Computed values

When In2BP3O12 in P6_3/m is calculated with r2SCAN, the lattice parameter a is 8.200 Å and the c is 7.798 Å. Measurements on it find a = 8.17, c = 7.737 Å (293 K, diffraction).
We ran optB86b-vdW on Li2Pt3B in P4332 and found that its lattice parameter a is 6.803 Å. Measurements on it find a = 6.755 Å.
When δ-cesium tin iodide is calculated with B3LYP, the lattice parameter a is 11.448 Å, the lattice constant b is 4.901 Å and the c is 18.129 Å. Measurements on it find a = 10.35, b = 4.763, c = 17.684 Å (300 K, X-ray diffraction, on the paper's own axes).
We ran r2SCAN on Pb5S2I6 in C2/m and found that its lattice parameter a is 14.744 Å, its lattice constant b is 4.488 Å, its c is 14.881 Å and its unit-cell angle β is 98.48 degrees. In experiments on Pb5S2I6 (C2/m), a = 14.338, b = 4.437, c = 14.552 Å (single crystal, single-crystal X-ray diffraction, on the paper's own axes).
When Tl3CuNb2Se12 in P21/c is calculated with BLYP (remark: it relaxed far from the starting structure), the lattice parameter a is 10.555 Å, the lattice constant b is 15.362 Å, the c is 18.281 Å and the unit-cell angle β is 120.24 degrees.
We ran B3LYP on Mn7SiO12 in I41/acd and found that its lattice parameter a is 9.519 Å and its c is 18.797 Å. Experimentally, Mn7SiO12 (I41/acd) has a = 9.432, c = 18.703 Å (braunite, single crystal, X-ray diffraction).
When Ce3Al in P63/mmc is calculated with r2SCAN, the lattice parameter a is 6.764 Å and the c is 5.335 Å. Experiment gives it a = 7.05, c = 5.462 Å (α, A3).
When AlNiY in P-62m is calculated with vdW-DF2, the lattice parameter a is 7.087 Å and the c is 3.966 Å. Measurements on it find a = 7.045, c = 3.845 Å (hexagonal ZrNiAl type, 300 K, powder XRD).
We ran optB88-vdW on pyrochlore lanthanum hafnate in Fd-3m and found that its lattice parameter a is 10.800 Å. Experiment gives La2Hf2O7 (Fd-3m) a = 10.764 Å (pyrochlore, powder, calcined at 1300 °C, synchrotron XRD).
When Cd12Ge17B8O58 in P-4 is calculated with LAK, the lattice parameter a is 15.112 Å and the c is 4.747 Å. Experimentally, it has a = 14.928, c = 4.697 Å (293 K, diffraction).
We ran B3LYP on seligmannite (CuPbAsS3) and found that its lattice parameter a is 7.754 Å, its lattice constant b is 8.538 Å and its c is 9.409 Å. Measurements on it find a = 7.634, b = 8.076, c = 8.737 Å (diffraction, on the paper's own axes).
When grossite (calcium dialuminate) is calculated with r²SCAN+D4, the lattice parameter a is 12.813 Å, the lattice constant b is 8.852 Å, the c is 5.436 Å and the unit-cell angle β is 106.41 degrees. As measured, it has a = 12.894, b = 8.89, c = 5.449 Å (powder, X-ray diffraction, on the paper's own axes).
When In2Li2SiSe6 in Cc is calculated with r²SCAN+D3, the lattice parameter a is 12.658 Å, the lattice constant b is 7.351 Å, the c is 12.604 Å and the unit-cell angle β is 109.97 degrees. When In2Li2SiSe6 (Cc) is measured, a = 12.621, b = 7.379, c = 12.58 Å (single crystal, 296 K, single-crystal diffraction, on the paper's own axes).
When NiCO3 (nickel carbonate) in R-3c is calculated with BLYP, the lattice parameter a is 4.682 Å and the c is 15.136 Å. Measurements on it find a = 4.598, c = 14.723 Å (calcite type, 299 K, X-ray diffraction).
When monoclinic WO2 in P21/c is calculated with RPBE, the lattice parameter a is 5.649 Å, the lattice constant b is 4.967 Å, the c is 5.741 Å and the unit-cell angle β is 120.84 degrees. Experimentally, it has a = 4.86, c = 2.77 Å (distorted rutile, rutile-type tetragonal cell of distorted structure, on the paper's own axes).
When CrSi in P213 is calculated with HSEsol, the lattice parameter a is 4.613 Å. As measured, it has a = 4.61 Å (ε cP8).